Computed values

Si in Ia-3 (+2.4% uniaxial strain along [001]) was studied in PET-MAD-S 1.6 (machine-learned potential), where its V/N equals 19 Å3/atom. As measured, unstrained Si (Ia-3) has a volume of 18.26 Å³/atom (diffraction).
Within r2SCAN, Nd$_{3}$GeN in Pm$\bar{3}$m, #221 is found to have a V/N of 23 Å3/atom.
intermetallic Rh$_{6}$SnPb in C2/m, #12 (C2/m order) was studied in PET-OMAD-S (machine-learned potential), where its V/N equals 15 Å3/atom.
Within BEEF-vdW, strontium iron tungsten oxide (Sr$_{2}$FeWO$_{6}$) in Fm$\bar{3}$m, #225 (spins ferromagnetic) (remark: doubtful: the cell isn't fully relaxed) is found to have a V/N of 12 Å3/atom. As measured, Sr2FeWO6 (P21/c) has a volume of 12.57 Å³/atom (diffraction).
Sn$_{3}$Sb$_{2}$Se$_{6}$ in P$\bar{3}$1m, #162 was studied in MACE-MPA-0 (machine-learned potential), where its V/N equals 29 Å3/atom.
Within PET-MAD-S 1.6 (machine-learned potential), francium silver copper selenide (FrAg$_{2}$CuSe$_{2}$) in C2/m, #12 (remark: doubtful: it relaxed to a cell whose proportions differ from the given one's by over 8%) is found to have a V/N of 33 Å3/atom.
intermetallic Mn$_{3}$Pt$_{2}$Fe$_{3}$ in R$\bar{3}$m, #166 (at 3 GPa) was studied in PET-OMat-S (machine-learned potential) (remark: not the ground state), where its V/N equals 13 Å3/atom.
A15 Cr$_{3}$Rh was studied in r2SCAN, where its V/N equals 12 Å3/atom.
intermetallic Ag$_{7}$Cu in P4/mmm, #123 was studied in GFN1-xTB (tight binding), where its V/N equals 18 Å3/atom.
tungsten ruthenium silicide (WRu$_{6}$Si$_{5}$) in Cmmm, #65 was studied in HSE06, where its V/N equals 13 Å3/atom.
BaCoGa6 in P4/mmm (at 15 GPa) was studied in SevenNet-l3i5 (machine-learned potential), where its V/N equals 17 Å3/atom.
Within rev-vdW-DF2, Nb$_{2}$W$_{2}$S$_{5}$Se$_{3}$ in P3m1, #156 (at 3 GPa) is found to have a V/N of 18 Å3/atom.
V$_{5}$C$_{3}$P$_{2}$ in R$\bar{3}$m, #166 was studied in SOGGA, where its V/N equals 10 Å3/atom.
Within PET-MAD-S 1.6 (machine-learned potential), HfTi$_{2}$PdNi$_{3}$P$_{4}$ in Pm, #6 is found to have a V/N of 14 Å3/atom.
Within rSCAN, Sc2NbB6 in P6/mmm is found to have a V/N of 10 Å3/atom.
Within HSE06, Al$_{2}$SSe$_{2}$ in I4$_{1}$md, #109 (at 2 GPa) is found to have a V/N of 26 Å3/atom.